Cs3Y2I9 (P63/mmc): calculated and measured properties

Volume. In the lab it is 46.51 Å³/atom (diffraction). Calculations give 45.55 Å³/atom with r2SCAN+rVV10 and 48.37 Å³/atom with DFT-r2SCAN.